Compound	Symmetry	Functional	Mean atomic volume [A^3/atom]	experiment
trigonal Ca₂H₃Br	No. 164	r²SCAN	15	-
monoclinic Ca₃RhSn₃	No. 12	r²SCAN	27	-
Cs2IrCl4IBr	I4mm	MACE-MPA-0 (machine-learned potential)	36	-
TiO₂(B)	No. 12	r²SCAN	12	TiO2 (P42/mnm): volume 10.41 Å³/atom (diffraction)
monoclinic SnPtO₄	No. 12	SevenNet-l3i5+D3(BJ) (machine-learned potential)	13	-
orthorhombic NbW₂Mo₃	No. 65	PET-OMAD-S (machine-learned potential)	16	-
tetragonal Mn₂FePdNi₂	No. 99	SevenNet-l3i5 (machine-learned potential)	13	-
monoclinic In₂Al₂PSb₃	No. 8	PET-MAD-S 1.6 (machine-learned potential)	30	-